Calculated properties

According to PBE+U, K$_2$NaV$_6$O$_{13}$ in C2/m has a net magnetic moment of 0.0 μB/atom.

According to rev-vdW-DF2, Pb$_2$ZrSnO$_6$ in R3m has a calculated band gap of 3.1 eV.

At the LDA level, ordered Ta$_{1.5}$Nb$_{0.5}$O$_5$ in Pm (biaxially strained by -1.6% in the (001) plane) (remark: doubtful) shows an energy relative to the unstrained cell of 9.685 meV/atom.

According to PBE+D3(BJ), ZrMoS$_4$ in P$\bar{6}$m2 (biaxially strained by -2.4% in the (0001) plane) (remark: doubtful) has a density of states within about 0.2 eV of the Fermi level of 0.145 states/eV per atom.

At the vdW-DF level, hcp In in P6$_3$/mmc shows a density of states within about 0.2 eV of the Fermi level of 0.491 states/eV per atom.

At the PBE level, ordered Si$_{0.25}$Ge$_{0.75}$O$_2$ in Immm (biaxially strained by -3% in the (001) plane) shows a mean electron effective mass of 0.31 m_e.

According to PW91, GaAl4P5 in I-4m2 has a calculated smallest direct gap of 1.701 eV.

At the PBE level, Cd$_2$HfO$_4$ in Pbam shows a volume of 13 Å³/atom.

At the rSCAN level, ordered W$_{0.625}$Mo$_{0.375}$ in P2 shows a density of states within about 0.2 eV of the Fermi level of 0.457 states/eV per atom.

According to r2SCAN+D3(BJ), ZrPtS$_4$ in P2/m (biaxially strained by -0.75% in the (100) plane) has a longest distance from S to its first shell of neighbours of 2.550 Å and a strain normal to the (100) plane of 0.626 %.

At the LDA level, Co$_2$RuSi in Fm$\bar{3}$m shows a density of 9.119 g/cm³, a mean distance to the nearest neighbour of 2.445 Å, a lattice constant a of 5.645 Å and a mean distance from the Ru site to its 8 nearest neighbours of 2.445 Å.

At the LDA level, Ba$_2$ZrSnO$_6$ in P4/mmm (at a pressure of 10 GPa) shows a volume of 13 Å³/atom.

At the PBE level, GeSi$_5$C$_5$Sn in Cm shows a density of states within about 0.4 eV of the Fermi level of 0.090 states/eV per atom.

At the LDA level, HfTi$_3$NbN$_5$ in R3m (biaxially strained by +1% in the (0001) plane) shows a density of states within about 0.2 eV of the Fermi level of 0.425 states/eV per atom.

At the PW91 level, RbAlO$_2$ in Fd$\bar{3}$m shows a volume of 17 Å³/atom. Measurements on RbAlO2 (Fd-3m) find a volume of 15.47 Å³/atom (diffraction).

At the PBEsol level, CrWN2 in P-62m (remark: doubtful) shows a density of states within about 0.4 eV of the Fermi level of 0.552 states/eV per atom.

At the HSE06@PBE level, ordered Sn$_{0.5}$Ge$_{0.5}$Se$_{0.875}$Te$_{0.125}$ in Pm (+3% axial strain in the [100] direction) shows a calculated band gap of 1.1 eV.

At the PBEsol level, orthorhombic Ni$_2$Si (+1% axial strain in the [001] direction) shows a lattice constant a of 4.893 Å, a lattice constant b of 3.691 Å, a lattice constant c of 7.078 Å, a density of 7.560 g/cm³, a mean distance to the nearest neighbour of 2.302 Å and a shortest distance from Ni to its first shell of neighbours of 2.296 Å. Experiment gives Ni2Si (Pnma) a = 5.007 Å (powder XRD at room temperature, on the paper's own axes). Experiment gives unstrained Ni2Si (orthorhombic, Pnma) a density of 7.4 g/cm³ (298 K).

According to PBEsol, LiNbS$_3$ in R$\bar{3}$ has a mean electron effective mass of 0.81 m_e.

According to PBE, Fe$_2$Co$_3$Ag$_3$ in P4mm (+2.4% axial strain in the [100] direction) has a density of states within about 0.2 eV of the Fermi level of 0.788 states/eV per atom, a largest spin moment on one atom of 2.940 μB, an energy relative to the unstrained cell of 1.985 meV/atom and a uniaxial stress, positive in tension of 2.029 GPa.

At the PBE level, A15 Mo$_3$Ga (biaxially strained by +2% in the (001) plane) shows a volume of 16 Å³/atom. In the lab, unstrained Mo3Ga (Pm-3n) shows a volume of 15.11 Å³/atom (300 K, diffraction).

At the PBE0+D3(BJ) level, HfPtS4 in P2/m (-0.8% biaxial strain in the (001) plane) shows a calculated band gap of 2.0 eV.

According to PBE, ordered Si$_{0.5}$Ge$_{0.5}$O$_2$ in I$\bar{4}$m2 has a density of 4.632 g/cm³, a mean distance to the nearest neighbour of 1.809 Å, a lattice constant a of 3.637 Å, a lattice constant c of 8.928 Å and a mean distance from the Si site to its 6 nearest neighbours of 1.817 Å.

According to PBEsol, CrNb$_3$S$_6$ in P6$_3$22 (AFM stacking of FM (0001) layers) has a volume of 17 Å³/atom.

According to PET-OMat-S (machine-learned potential), Zr3Ge2O10 in I4/mmm (at 1.5 GPa) has a volume of 11 Å³/atom.

According to revPBE+D3(BJ), GaIn$_6$As$_5$Sb$_2$ in R3m has a formation energy of -0.1 eV/atom.

According to HSE06, Cs2TlFeF6 in Fm-3m has a calculated band gap of 3.5 eV.

At the GW (G0W0@LDA) level, SnPbBr$_4$ in P2/m (strained +5.4% in shear between [010] and [001]) shows a calculated smallest direct gap of 3.228 eV.

At the WC level, NaAuCl$_2$ in P4/mmm shows a bulk modulus of 51 GPa.

At the RPBE level, KLa$_2$TaO$_6$ in P4mm shows a mean electron effective mass of 0.48 m_e.

According to AM05, MgCr$_4$O$_8$ in F$\bar{4}$3m (AFM stacking of FM (001) layers) (remark: doubtful) has a density of states within about 0.4 eV of the Fermi level of 0.640 states/eV per atom.

According to SCAN, ordered Fe$_2$Ga$_{0.5}$Al$_{0.5}$B$_2$ in Cmmm (spin-unpolarized) has a density of states within about 0.2 eV of the Fermi level of 0.690 states/eV per atom.